Computed values

## elpasolite Cs2AgBiBr6, biaxial ε_∥ = +1.2%, (001) plane
LDA results
calculated smallest direct gap: 2.182 eV
measured: Cs2AgBiBr6 (Fm-3m): smallest direct gap 2.5 eV (film, optical absorption)

## LiHg2GaTe4 (I-42m)
HSE06 results
calculated smallest direct gap: 1.195 eV

## C8H20Cl4Se2Sn (#14), under 2 GPa pressure
r2SCAN+D3(BJ) results
calculated smallest direct gap: 3.098 eV

## Sr2AuSb (#225)
WC results
calculated smallest direct gap: 0.657 eV

## ordered Mg0.5Hg0.5GeP2 (#82), uniaxial strain ε = +2.4% along [001]
WC results
calculated smallest direct gap: 1.047 eV

## InScCl6 (#5)
r2SCAN+D3(BJ) results
calculated smallest direct gap: 3.941 eV

## CO2-III, (010) biaxial strain, ε_∥ = +2.25%, ε_⊥ = 0
DD-RSH-CAM results
calculated smallest direct gap: 12.95 eV

## ordered Cd0.25Zn0.75O (#8)
HSE06@PBE results
calculated smallest direct gap: 1.948 eV
measured: Cd0.25Zn0.75O (alloy, P63mc): band gap 2.46 eV (film, near-band-edge luminescence)

## Na2PtS2 (#71), uniaxial strain ε = +0.8% along [010]
HSE06 results
calculated smallest direct gap: 2.685 eV
hole mass (harmonic mean over directions): 1.048 m_e
energy relative to the unstrained cell: 0.226 meV/atom
uniaxial stress, positive in tension: 0.610 GPa

## Pb2ZrO2Se2 (#139), uniaxial ε_[110] = +3%, ε_⊥ = 0
LDA results
calculated smallest direct gap: 1.585 eV

## K2MgCl2I2 (#139), under 1.5 GPa pressure
MN12-SX results
calculated smallest direct gap: 5.022 eV
median energy of the optical transitions: 9.314 eV

## Au3Cd2AsO6 (#12)
HSE12s results
calculated smallest direct gap: 1.076 eV